Calculated properties

rev-vdW-DF2 predicts that orthorhombic Ag4 Cl1 (#63) has a V/N of 19.5 Å3/atom.
r2SCAN predicts that orthorhombic P1 Si1 Tc1 W1 (#25) has a V/N of 14.3 Å3/atom.
PBEsol gives rhombohedral B2 C1 V2 (#166) a V/N of 8.1 Å3/atom.
r2SCAN+rVV10 gives B4O3N2 (P21/m) a V/N of 9.2 Å3/atom.
r2SCAN predicts that monoclinic Ag1 Cs1 Hg1 La2 Te5 (#14) has a V/N of 37.4 Å3/atom.
r2SCAN gives cubic In7 O12 Sn1 (#205) a V/N of 13.2 Å3/atom.
r2SCAN predicts that ScOs2Ga (Fm-3m) has a V/N of 15.1 Å3/atom.
r2SCAN+rVV10 predicts that trigonal Se6 Si2 Sn1 Ti1 (#163) has a V/N of 24.8 Å3/atom.
r2SCAN gives cubic Ga3 Mn11 Sn1 Ta1 (#221) a V/N of 15.2 Å3/atom.
r2SCAN+rVV10 gives tetragonal As4 Ge1 In1 Na1 Si1 (#82) a V/N of 25.0 Å3/atom.
r2SCAN+rVV10 gives hexagonal Al4 As1 P3 (#186) a V/N of 21.0 Å3/atom.
r2SCAN predicts that La7Ti8O24 (R32) has a V/N of 12.4 Å3/atom.
r2SCAN gives cubic Al1 Fe8 Si3 Ta1 Ti3 (#221) a V/N of 11.6 Å3/atom.
HSE06 predicts that triclinic Bi4 Mg2 O15 Pb1 Ti3 (#1) has a V/N of 13.8 Å3/atom.
PBEsol gives orthorhombic Ba1 In1 O1 (#51) a V/N of 22.4 Å3/atom.
r2SCAN predicts that orthorhombic Ga2 Ge1 Ir2 Ru1 Sn1 Zn1 (#34) has a V/N of 15.7 Å3/atom.
r2SCAN gives Be4B (I4/m) a V/N of 7.5 Å3/atom. As measured, Be4B (P4/nmm) has a volume of 8.00 Å³/atom (diffraction).
r2SCAN+rVV10 predicts that hexagonal Ga9 In3 O17 (#194) has a V/N of 12.5 Å3/atom.
r2SCAN predicts that cubic Al1 Be4 Cu1 (#216) has a V/N of 9.5 Å3/atom.
r2SCAN+U predicts that trigonal Co1 Cs1 Mn2 O6 (#162) has a V/N of 14.9 Å3/atom.
r2SCAN+rVV10 gives orthorhombic Al1 Ir1 Se3 (#62) a V/N of 23.2 Å3/atom.
r2SCAN gives TlAl3Te5 (R32) a V/N of 33.9 Å3/atom.
optB88-vdW predicts that InSn4Sb7 (P-3m1) has a V/N of 30.7 Å3/atom.
r2SCAN+U predicts that rhombohedral B2 In1 Mo1 O6 (#148) has a V/N of 10.3 Å3/atom.
PBEsol gives tetragonal Ag2 Li1 Sb1 (#139) a V/N of 18.1 Å3/atom.
r2SCAN predicts that Ga2O3 (Cmc21) has a V/N of 14.3 Å3/atom. Experimentally, Ga2O3 (C2/m) has a volume of 10.44 Å³/atom (273 K, diffraction).
r2SCAN+U predicts that triclinic Nb4 Ni4 O24 Sb3 Ta1 (#1) has a V/N of 11.3 Å3/atom.
r2SCAN+rVV10 predicts that orthorhombic O1 Se1 Si1 (#24) has a V/N of 20.2 Å3/atom.
r2SCAN+rVV10 predicts that orthorhombic Ag1 Br6 Cu1 Hg1 Zn1 (#17) has a V/N of 28.5 Å3/atom.
HSE06+D3 predicts that orthorhombic Ga4 Se5 Zn1 (#63) has a V/N of 24.5 Å3/atom.
r2SCAN gives tetragonal Ca1 Si2 Zn2 (#139) a V/N of 17.9 Å3/atom.
r2SCAN+rVV10 gives Ca9Sn3Si4O16I8 (P1) a V/N of 21.2 Å3/atom.